First-principles data

Compound	Space group	Functional	Result	experiment
D022 TiAl3	-	r2SCAN-L	unit cell dimension a 3.812 Å; lattice parameter c 8.526 Å	a = 3.84, c = 8.596 Å (tI8)
double perovskite Ca3WO6	-	HSEsol	unit cell dimension a 5.485 Å; lattice parameter b 5.764 Å; lattice parameter c 9.615 Å; angle β between lattice vectors a and c 124.49 degrees	a = 5.546, b = 5.809 Å (powder X-ray diffraction, on the paper's own axes)
Cd4P2I3	Pbca	PBE	unit cell dimension a 12.781 Å; lattice parameter b 13.213 Å; lattice parameter c 12.894 Å	a = 12.654, b = 12.89, c = 12.725 Å (diffraction, on the paper's own axes)
filled skutterudite LaFe4Sb12	-	HSEsol	unit cell dimension a 9.120 Å	a = 9.139 Å (filled skutterudite)
B27-TiB	-	revTPSS	unit cell dimension a 6.070 Å; lattice parameter b 3.040 Å; lattice parameter c 4.535 Å	a = 6.12, b = 3.06, c = 4.56 Å (diffraction, on the paper's own axes)
ZnWO4	P2/c	HSEsol	unit cell dimension a 4.649 Å; lattice parameter b 5.678 Å; lattice parameter c 4.875 Å; angle β between lattice vectors a and c 90.61 degrees	a = 4.693, b = 5.721, c = 4.928 Å (diffraction, on the paper's own axes)
ErPdSb	F-43m	BLYP	unit cell dimension a 6.679 Å	a = 6.472 Å (single crystal, single-crystal X-ray diffraction)
NaH3Se2O6	P21/c	LAK	unit cell dimension a 5.789 Å; lattice parameter b 4.862 Å; lattice parameter c 11.563 Å; angle β between lattice vectors a and c 118.66 degrees	-
V2CAs MAX phase	-	vdW-DF-cx	unit cell dimension a 3.081 Å; lattice parameter c 11.288 Å	a = 3.11, c = 11.3 Å (MAX phase)
full-Heusler Ru2TiGe	-	HSE06+D3	unit cell dimension a 5.939 Å	a = 6.034 Å (polycrystal, 300 K, powder X-ray diffraction)
CdI2-type MgI2	-	vdW-DF-cx	unit cell dimension a 4.149 Å; lattice parameter c 6.859 Å	a = 4.14, c = 6.9 Å (CdI2 type)
Cs2Hg6S7	P42nm	revPBE+D3	unit cell dimension a 14.055 Å; lattice parameter c 4.174 Å	a = 13.958, c = 4.159 Å (tetragonal)
K2ReH9	P-62m	r2SCAN+D4	unit cell dimension a 9.452 Å; lattice parameter c 5.472 Å	a = 9.61, c = 5.51 Å (single crystal, X-ray diffraction)
cubic double perovskite Ba2ZnWO6	-	r2SCAN+D4	unit cell dimension a 8.107 Å	a = 8.122 Å (experimental value quoted from Iwakura et al.)
C15 ZrV2	-	rev-vdW-DF2	unit cell dimension a 7.299 Å	a = 7.438 Å (C15, X-ray diffraction)
orthorhombic Ag2SO4	-	PBE0	unit cell dimension a 5.792 Å; lattice parameter b 10.867 Å; lattice parameter c 12.567 Å	a = 5.796, b = 10.224, c = 12.667 Å (diffraction, on the paper's own axes)